Calculated properties

We ran PBE+D3 on B2 YIr [Pm3̄m] and found that its magnetic moment is 0.00 μ_B/atom. We ran BLYP on Sr2Co2O5 [Ima2] and found that its magnetic moment is 0.11 μ_B/atom. We ran revPBE+D3 on Heusler Ru₂MnGe (remark: in its own antiferromagnetic order) and found that its magnetic moment is 0.00 μ_B/atom. When 9R-barium ruthenate [R3̄m] is calculated with r²SCAN+rVV10, the magnetic moment is 0.13 μ_B/atom. Measurements on BaRuO3 (3C cubic perovskite, Pm-3m) find a saturation moment per atom of 0.16 μB. We ran revTPSS on Heusler Ru₂MnGa (remark: in its own antiferromagnetic order) and found that its magnetic moment is 0.00 μ_B/atom. We ran optB88-vdW on A15 V₃Ge and found that its magnetic moment is 0.00 μ_B/atom. We ran r2SCAN meta-GGA on Mn3 S12 Sb4 Sm2 [C2/m] (remark: in its own antiferromagnetic order; 4f moments left out) and found that its magnetic moment is 0.00 μ_B/atom. When Cr₂(SO₄)₃ (chromium(III) sulfate) [R3̄] is calculated with revTPSS (remark: in its own antiferromagnetic order), the magnetic moment is 0.00 μ_B/atom. When ScRh3 [Pm-3m] is calculated with SCAN, the magnetic moment is 0.00 μ_B/atom. When C2 Ge1 Ti3 [P6₃/mmc] is calculated with r2SCAN meta-GGA, the magnetic moment is 0.00 μ_B/atom. We ran r²SCAN+rVV10 on orthorhombic gadolinium aluminate (remark: in its own antiferromagnetic order) and found that its magnetic moment is 0.00 μ_B/atom. When Mo₂S₃ (molybdenum sesquisulfide) [P2₁/m] is calculated with PBE+U (remark: in its own antiferromagnetic order), the magnetic moment is 0.00 μ_B/atom.